DFT results

PBEsol gives SrMg2Bi2 [No. 164] (with the lattice vectors of CaMg2Bi2) an incompressibility of 47 GPa.
PBE predicts that β-cristobalite SiO2 [I-42d] has a density of 2.127 g/cc, an average distance from each atom to its closest neighbor of 1.626 Å, a cell parameter a of 5.042 Å, a lattice parameter c of 7.383 Å and a ⟨d⟩ from the O site to its 2 NNs of 1.626 Å. In the lab, it shows a = 5.07, c = 7.17 Å (β-cristobalite). In the lab, SiO2 (hexagonal quartz-like) shows a density of 2.65 g/cm³.
PBEsol predicts that MoN [No. 194] has a volume of 10 Å^3/atom. As measured, MoN (P63mc) has a volume of 10.01 Å³/atom (diffraction).
PET-OMat-S (machine-learned potential) gives In3Al2As2Sb3 [R3m] (-2% biaxial strain in the (0001) plane) a strain energy of 7.331 meV/atom and an average of the two in-plane principal stresses (tension taken as positive) of -1.909 GPa.
PBE gives Pb2ZrTiO6 [P4mm] (+2.25% uniaxial strain along [110]) a volume of 14 Å^3/atom.
PBE gives Pb2TiSnO6 [No. 225] a density of 8.478 g/cc, an average distance from each atom to its closest neighbor of 2.162 Å, a cell parameter a of 8.095 Å and a ⟨d⟩ from the Pb site to its 12 NNs of 2.862 Å.
PBEsol gives zinc-blende CdTe [F-43m] an average electron effective mass of 0.05 mₑ. Experimentally, it has an electron mass of 0.096 m_e.
PBE gives ordered NiSi0.25Ge0.75 [No. 6] (biaxially strained by +1.6% in the (010) plane) a longest Si–X distance (X = first-shell neighbor) of 2.470 Å and a strain perpendicular to the (010) plane of -2.196 %.
LDA predicts that HfTi2VO8 [No. 6] (+1.6% strain applied along the [100] axis) has a largest local spin magnetic moment μ_spin of 0.935 Bohr magnetons.
PBE predicts that Zn2AsI [No. 187] has a N(EF) of 0.201 states/eV per atom and a mean Fermi speed of 5.382 10⁵ m/s.
r2SCAN+rVV10 predicts that KLaZr2O6 [No. 121] (biaxially strained by -2.4% in the (001) plane) has an average electron effective mass of 1.19 mₑ.
MS2 gives an ultrathin sheet of GaN a CBM depth below vacuum of 3.3 eV.
PET-MAD-S 1.6 (machine-learned potential) predicts that BaCaF4 [R-3m] (+2% biaxial strain in the (0001) plane) has a volume of 17 Å^3/atom.
PET-MAD-S 1.6 (machine-learned potential) predicts that HfZr2N3 [P-3m1] has a volume of 12 Å^3/atom.
PBE predicts that filled skutterudite BaFe4Sb12 (remark: doubtful: it includes the strain energy of another functional's geometry) has a formation energy from the elements of -0.1 eV atom⁻¹.
PBEsol predicts that ThCr2Si2-type BaCo2As2 has a magnetic moment of 0.2 μ_B/atom.
PBE predicts that W7Mo [P-4m2] has a formation energy from the elements of 0.1 eV atom⁻¹.
r2SCAN gives Mg3P2 [No. 164] a lowest optical phonon frequency at Γ (imaginary shown as negative) of 149.3 1/cm.
SevenNet-0+D3(BJ) (machine-learned potential) predicts that Al2CO [No. 187] (remark: without LO-TO splitting) has a highest phonon wavenumber at q = 0 (without LO–TO splitting) of 759 1/cm.
PET-MAD-S 1.6 (machine-learned potential) predicts that MoSi2C3 [No. 156] has a GH of 127.2 GPa, a modulus of elasticity (Hill average) of 317.5 GPa, an elastic modulus C11 of 414.1 GPa, an elastic modulus C12 of 117.5 GPa, an elastic modulus C13 of 93.61 GPa and an elastic modulus C33 of 454.4 GPa.
r2SCAN gives Mg4Ag3Au [Im-3m] a volume of 18 Å^3/atom.
vdW-DF-C09 predicts that WC [No. 160] (biaxially strained by -2.4% in the (0001) plane) has an average DOS within approximately ±0.2 eV of the Fermi level of 0.374 states/eV per atom, a mean Fermi speed of 4.604 10⁵ m/s, a strain energy of 27.10 meV/atom and an average of the two in-plane principal stresses (tension taken as positive) of -18.48 GPa.
PBEsol predicts that Li2AsCl [No. 187] has a volume of 18 Å^3/atom.
PBEsol predicts that MgCd2ZnSe4 [Amm2] (-1.2% uniaxial strain along [100]) has a lowest optical phonon frequency at Γ (imaginary shown as negative) of 35.04 1/cm.
PBEsol predicts that NiAu2CdZn4 [No. 166] has a cell parameter a of 4.354 Å, a lattice parameter c of 21.68 Å, a density of 11.57 g/cc and an average distance from each atom to its closest neighbor of 2.568 Å.
PBE predicts that CsO [No. 71] (+3% strain applied along the [001] axis) has an average electron effective mass of 0.61 mₑ.
PBEsol predicts that In2Ga2Al3As7 [No. 119] (with the lattice vectors of In2Ga2Al3P7) has a computed energy band gap of 1.1 eV.
PBE+D4 predicts that InAl2PAs2 [Imm2] (remark: doubtful: it includes the strain energy of another functional's geometry) has a formation energy from the elements of -0.4 eV atom⁻¹.
r2SCAN gives KLaRu2O6 [Imm2] an average DOS within approximately ±0.2 eV of the Fermi level of 0.257 states/eV per atom, a spin polarization P close to the Fermi level of -99.21 % and a largest local spin magnetic moment μ_spin of 1.408 Bohr magnetons.
PBE gives SnSi2O6 [No. 21] (remark: doubtful) a hole effective mass mh* harmonically averaged over directions of 2.026 mₑ.
LDA predicts that ceria (CeO2) [No. 225] (biaxially strained by +1% in the (111) plane) has a computed direct band gap of 1.994 eV. Experimentally, unstrained CeO2 (cubic fluorite, Fm-3m) has a smallest direct gap of 3.27 eV (powder, UV-vis absorption).
PET-OMAD-S (machine-learned potential) predicts that TaSnS2Se2 [No. 156] (remark: doubtful: it includes the strain energy of another functional's geometry) has a formation energy from the elements of -0.5 eV atom⁻¹.